C4H8N2O3 (P21): calculated and measured properties

Formation energy
- calculated, r2SCAN+rVV10: -0.569 eV/atom
- lab: -789 kJ/mol, or -0.481 eV/atom (formation enthalpy, combustion calorimetry)

Volume
- calculated, HSE06+D3: 7.92 Å³/atom
- calculated, MACE-MPA-0+D3(BJ) (machine-learned potential): 8.347 Å³/atom
- calculated, r2SCAN+rVV10: 7.76 Å³/atom
- calculated, rVV10: 7.99 Å³/atom
- calculated, r2SCAN+D3(BJ): 7.831 Å³/atom
- lab: 8.03 Å³/atom (90 K, diffraction)

Band gap
- calculated, optB88-vdW: 4.32 eV
- calculated, HSE06 hybrid DFT: 5.97 eV
- calculated, r2SCAN+D3(BJ): 4.73 eV
- calculated, rVV10: 4.15 eV
- calculated, DFT-LDA: 4.18 eV
- calculated, vdW-DF3-opt1: 4.27 eV
- calculated, DSH: 8.61 eV
- calculated, r2SCAN+rVV10: 4.71 eV
- calculated, HSE06+D3: 6.00 eV
- calculated, SCAN: 4.77 eV
- lab: 4.95 eV (optical gap, powder, 300 K, optical absorption onset)